Simulation summary

Q: What does DFT-PBEsol give for Cd1 Ge2 O7 Sn1 [C2, #5] ((001) in-plane biaxial strain of -0.8%)?
A: The theoretical band gap E_g is 1.8 eV.

Q: What does GW (G0W0@PBE) give for ordered Ti0.5Zr0.5O2 [Cmmm, #65] (at the lattice parameters of HfZrO4)?
A: The theoretical band gap E_g is 3.2 eV.
When unstrained Ti0.5Zr0.5O2 (alloy, Pbcn) is measured, the band gap is 3.65 eV (diffuse reflectance at room temperature).

Task: estimate the PBE+D3(BJ) result for HfSe2 (hafnium(IV) selenide) [Pa-3, #205] (at 2 GPa).
Answer: enthalpy referenced to the octahedrally coordinated 1T polymorph 284.1 meV atom⁻¹

Q: What does PET-MAD-S 1.6 (machine-learned potential) give for ScInN2 [P4/mmm] (-1.5% uniaxial strain along [100], other dimensions held) (remark: without LO-TO splitting)?
A: The top zone-centre optical mode is 520 cm-1.

Q: What does PET-OMat-S (machine-learned potential) give for a free-standing 2D crystal of TaS2 (tantalum disulphide) (remark: without LO-TO splitting)?
A: The top zone-centre optical mode is 392 cm-1.

Task: estimate the RPBE result for BaCaZr2O6 [Pmm2].
Answer: theoretical minimum direct band gap 3.638 eV

Task: estimate the r²SCAN+D3(BJ) result for ordered MoSe0.5Te1.5 [Pm, #6] ((001) in-plane biaxial strain of +1%).
Answer: density of electronic states g(E) within roughly 0.4 eV on either side of the Fermi level 0.319 states/eV per atom, strain energy 2.154 meV atom⁻¹ and mean in-plane normal stress in the tension-positive convention 1.461 GPa

Q: What does PET-OMAD-S (machine-learned potential) give for ordered Sn0.125Si0.375Ge0.5 [Amm2, #38] ((010) in-plane biaxial strain of -1%)?
A: The strain energy is 1.818 meV atom⁻¹ and the mean in-plane normal stress in the tension-positive convention is -1.294 GPa.